Computed values

r²SCAN+SOC gives Sr3Ga4 in Immm a volume of 28.8 Å³/atom.
GGA-PBEsol predicts that germanium disulfide (GeS2) in Fdd2, #43 has a volume of 27.5 Å³/atom. As measured, it has a volume of 24.82 Å³/atom (diffraction).
r²SCAN predicts that BiGaO3 in Pcca (+0.75% biaxial strain in the (010) plane) has a volume of 14.0 Å³/atom.
rigid-ion Morse (force field) predicts that ZrSn3O8 in Immm has a volume of 12.2 Å³/atom.